Computed values

tantalum diselenide, ultrathin sheet, uniaxial strain of +1% in the sheet plane, transverse to the shortest primitive vector by DFT-PBEsol → work function Φ 5.45 eV
YSc2InN4 in I4/mmm, #139, +4.5% shear, axes [110] and [001] by DFT (r2SCAN) → minimum optical phonon frequency ω_min at the Γ point (imaginary modes negative) 133.6 1/cm
GeBi4Te7 in P-3m1, #164, +2.25% shear, axes [1-100] and [0001] by DFT (LDA) → calculated E_gap 0.33 eV; vs experiment: unstrained GeBi4Te7 (layered, alternating Bi2Te3 quintuple and GeBi2Te4 septuple layers, PbBi4Te7 type, P-3m1): band gap 0.17 eV (single crystal, 23 K, ARPES)
lead metastannate in Cmcm, #63, lattice fixed to that of PbGeO3 by PBE+D3(BJ) → elastic Debye temperature θD 383.0 K
Sr2ZrSnO6 in I4/m, #87 by DFT (r2SCAN) (remark: doubtful) → direction-averaged hole mass mh (harmonic mean) 2.263 mₑ
YNiBi in F-43m, #216, lattice fixed to that of YPtBi by hybrid DFT (HSE06) → magnetic moment 0.00 μB/atom
CuSbPCl in P3m1, #156 by PBE+D3(BJ) → mean atomic volume 20.4 Å^3/atom
Fe2SnSi in P-6m2 by DFT-PBEsol → magnetic moment 0.57 μB/atom